Simulation summary

formula; symmetry; case; measured; theory; remark; result
ordered BiSbSe1.5Te1.5; Cm; 2D slab, 3-layer-thick film; -; HSE06@PBE; doubtful; CBM depth below vacuum 4.9 eV
Cu3Al4; C2/m; -; -; MACE-MPA-0 (machine-learned potential); -; formation energy -0.1 eV atom⁻¹
LiH2N; C2; neutral Li vacancy (14-fold site), 32-atom cell, from the pure elements; -; LDA; doubtful: it includes the strain energy of another functional's geometry; E_f 3.6 eV
Li2S; Immm; phosphorus dopant on a sulfur site (PS), +3.6% (110) epitaxial strain, dopant fraction 1/8; -; PBEsol; -; "calculated width of the largest electronic gap close to EF 2.178 eV; calculated energy separation between the highest filled and lowest empty states 0.000 eV"
ordered Hf0.5Zr0.5SSe; Cm; 2D slab, layer number N = 1; -; r²SCAN; doubtful; IP 6.2 eV
ordered AlTe0.5Se0.5; -; 2D slab; -; GLLB-SC; doubtful; electron band mass 0.48 m_e
ThRu2Ge2; I4/mmm; -; -; r2SCAN+rVV10; -; cell volume per atom 18 Å³/atom
NbW2Mo2; Cm; (010) surface, 6.8 Å film; -; r²SCAN; -; mean density of states in a window of roughly ±0.2 eV centred on EF 0.937 states/eV per atom
rhombohedral Al4C3; -; (11-20) surface, film 8.3 angstroms in thickness; bulk Al4C3 (R-3m): band gap 2.3 eV (single crystal, optical absorption); BLYP; -; calculated band gap 1.0 eV
HfGeSi2O8; Pmmm; -; -; PBE; -; electron band mass 0.41 m_e
NiZnSn8; C222; (100) surface, film 9.7 angstroms in thickness; -; PBEsol; -; work function Φ 4.2 eV
Nb2WVO8; Cmm2; -; -; SevenNet-l3i5 (machine-learned potential); "not the ground state; doubtful: it relaxed to a cell whose proportions differ from the given one's by over 8%"; cell volume per atom 12 Å³/atom
Mo3ReS8; Pmm2; Cl substituting for S (site 1 of 4), 1 in 16; -; PBE+D3(BJ); -; substitutional energy 0.7 eV
InScO3; R3c; -; -; PBEsol; -; "Voigt–Reuss–Hill shear modulus 70.69 GPa; VRH Young's modulus 187.0 GPa; C11 294.8 GPa; C12 154.0 GPa; C13 118.7 GPa; C33 230.0 GPa"
chalcopyrite AgGaTe2; -; zinc dopant on a silver site (ZnAg), sublattice concentration 1/8; -; PBEsol; -; calculated energy separation between the highest filled and lowest empty states 0.000 eV
B2 HfRu; Pm-3m; (110) surface, film 13.6 angstroms in thickness; -; PW91+SOC; -; mean density of states in a window of roughly ±0.2 eV centred on EF 0.537 states/eV per atom
ordered HfGe0.5Si0.5O4; I-4m2; neutral oxygen self-interstitial (O_i), 48-atom supercell, referenced to the pure elements; -; r²SCAN; doubtful: it includes the strain energy of another functional's geometry; E_f 2.4 eV
ordered Al0.75Ga0.25Sb0.25As0.75; R3m; -; -; PBEsol; -; formation energy -0.3 eV atom⁻¹
ZrPtSi2; Pmn21; -; -; PET-OMat-S (machine-learned potential); -; "Voigt–Reuss–Hill shear modulus 54.82 GPa; VRH Young's modulus 146.7 GPa"
NbWMoS6; Cm; 2D slab, layer number N = 1; -; vdW-DF-C09; -; mean density of states in a window of roughly ±0.2 eV centred on EF 0.364 states/eV per atom
rocksalt ZrN; -; (001) surface, film 6.8 angstroms in thickness; -; r²SCAN; -; mean density of states in a window of roughly ±0.2 eV centred on EF 0.317 states/eV per atom
AlOCl; Pmmn; -; volume 16.71 Å³/atom (diffraction); PBE+D3(BJ); -; cell volume per atom 15 Å³/atom
Ta3Ga2; -; (100) film, about 10 Å thick; -; LDA; -; work function Φ 4.7 eV
ordered AlP0.25As0.5Sb0.25; R3m; tellurium dopant on an antimony site (TeSb), sublattice concentration 1/4; -; PBEsol; -; "lattice parameter a 4.067 Å; c lattice constant 39.72 Å; mean dopant-site bond length (CN = 4) 2.691 Å; ΔV/V (per-atom volumes) -0.272 %"